DFT results

CaBaBO3F (P-6) by SevenNet-l3i5 (machine-learned potential) => shear modulus (Hill average) 27.41 GPa, Young's modulus (Hill average) 72.60 GPa, elastic constant C11 93.46 GPa, elastic constant C12 54.56 GPa, elastic constant C13 44.05 GPa, elastic constant C33 157.2 GPa
ordered In0.2Ga0.8As (R3m) by HSE => calculated band gap 0.82 eV; vs measured: In0.2Ga0.8As (alloy, F-43m): band gap 1.13 eV (film, 300 K, direct, epitaxial single crystal on (100) GaAs, n = 1e17 to 1e18 cm-3, electroreflectance)
RhCaGeSi2 (I4mm) by AM05 => density of states within about 0.2 eV of the Fermi level 0.377 states/eV per atom
La2Mn2O3S2 (I4/mmm) by PET-OMat-S (machine-learned potential) (remark: not the ground state) => shear modulus (Hill average) 40.48 GPa, Young's modulus (Hill average) 103.7 GPa, elastic constant C11 172.8 GPa, elastic constant C12 76.14 GPa, elastic constant C13 43.28 GPa, elastic constant C33 90.59 GPa
rock-salt zirconium(II) oxide by MS0 => volume 12.0 Å³ per atom; vs measured: volume 12.33 Å³/atom (diffraction)
InGa3N4 (P-4m2) by HSE => calculated smallest direct gap 2.048 eV; vs measured: InGa3N4 (alloy, P63mc): band gap 2.55 eV (film, 105 nm, 295 K, optical transmission)
MnNaSb (P4/nmm), -1.5% strain along [100], no Poisson relaxation by MACE-MPA-0 (machine-learned potential) => highest zone-centre vibration of the computed cell 184.8 cm⁻¹, energy relative to the unstrained cell 0.955 meV/atom, uniaxial stress, positive in tension -0.781 GPa
NiZnGe (Pmmm) by GGA-PBEsol => density of states within about 0.2 eV of the Fermi level 0.463 states/eV per atom, mean Fermi velocity 6.714 10⁵ m/s, shear modulus (Hill average) 46.13 GPa, Young's modulus (Hill average) 122.5 GPa, Poisson's ratio (Hill average) 0.327, longitudinal speed of sound in a polycrystal 4.920 km/s
Ag2Au3 (C2/m), (001) biaxial strain, ε = +2.4% by EAM (force field) => lowest optical phonon at the zone centre (negative if imaginary) 67.08 cm⁻¹
Ru5Mo3 (P-6m2) by PET-OMAD-S (machine-learned potential) => lowest optical phonon at the zone centre (negative if imaginary) 50.41 cm⁻¹
H8PNF2 (F-43m) by GGA-PBEsol => calculated band gap 5.73 eV
TaAg2In (F-43m) by GGA-PBEsol => density of states within about 0.2 eV of the Fermi level 0.650 states/eV per atom, mean Fermi velocity 3.036 10⁵ m/s, shear modulus (Hill average) 30.85 GPa, Young's modulus (Hill average) 85.92 GPa, elastic constant C11 148.0 GPa, elastic constant C12 126.1 GPa
CaHN (Pnma) by GGA-PBEsol => static dielectric constant 32.1
Rh3CaSiGe (P-6m2) by PBEsol+DMFT => largest lasting moment of a d shell in the paramagnet 0.031 μB, largest instantaneous moment of a d shell 1.116 μB, mass enhancement of the quasiparticles 1.067
ordered InSb0.75As0.25 (Pm-3m) by HSE => volume 26.8 Å³ per atom
Al2CO (aluminium monoxycarbide) (I-42d) by GGA-PBEsol => volume 11.2 Å³ per atom
Au2CuLa4Ge (Pmm2) by MACE-MPA-0 (machine-learned potential) => bulk modulus 50 GPa
SbPSSe2 (Cm) by MS1 (remark: doubtful: it includes the strain energy of another functional's geometry) => energy of mixing from P2SSe2 and Sb2SSe2 in the C2/m structure 46.62 meV/atom
HgCu2GeS2Te2 (Fmm2) by PET-MAD-S 1.6 (machine-learned potential) => lowest optical phonon at the zone centre (negative if imaginary) 26.98 cm⁻¹
Zn3Se2Te (P3m1) by r²SCAN => electron effective mass 0.12 electron masses
ordered Cu2ZnSiSe2.5S1.5 (P1), sheared by +4.5% between the [001] and [100] axes by r²SCAN => lowest optical phonon at the zone centre (negative if imaginary) 54.65 cm⁻¹
Ga2AlPd2Y (P-3m1), same cell size and shape as YPd2ZnGa2 by r2SCAN+SOC => density of states within about 0.2 eV of the Fermi level 0.449 states/eV per atom
In3GaAl2P4As2 (Cm) by vdW-DF3-opt1 (remark: doubtful: it includes the strain energy of another functional's geometry) => energy of mixing from Ga2AlP2As and In2AlP2As in the Cm structure -4.458 meV/atom
Sc2Ge (P63/mmc) by SevenNet-l3i5 (machine-learned potential) => volume 19.6 Å³ per atom
ThSi2-type yttrium disilicide by GGA-PBEsol => volume 18.7 Å³ per atom; vs measured: YSi2 (P6/mmm): volume 17.71 Å³/atom (diffraction)
ordered Ba0.5Ca0.5ZnGe (P-3m1) by GGA-PBEsol => volume 23.5 Å³ per atom
ordered Sn0.5Ge1.5C (P3m1), at 5 GPa by WC => volume 16.2 Å³ per atom
ZnPSe (Pmn21) by r²SCAN => formation energy -0.16 eV per atom
AlHg2CuSe4 (I-4) by GGA-PBEsol => shear modulus (Hill average) 20.38 GPa, Young's modulus (Hill average) 55.00 GPa, elastic constant C11 78.06 GPa, elastic constant C12 53.26 GPa, elastic constant C13 52.62 GPa, elastic constant C33 74.77 GPa
SnCoMnTi (F-43m) by DFT-LDA => formation energy -0.33 eV per atom
InGa3Sb4 (R3m) by HISS => calculated smallest direct gap 0.625 eV; vs measured: Ga0.75In0.25Sb (alloy, F-43m): band gap 0.5 eV (polycrystal, 300 K, electrical and optical)
NbW2 (Cmmm), same cell size and shape as W2Re by HSE => density of states within about 0.2 eV of the Fermi level 0.346 states/eV per atom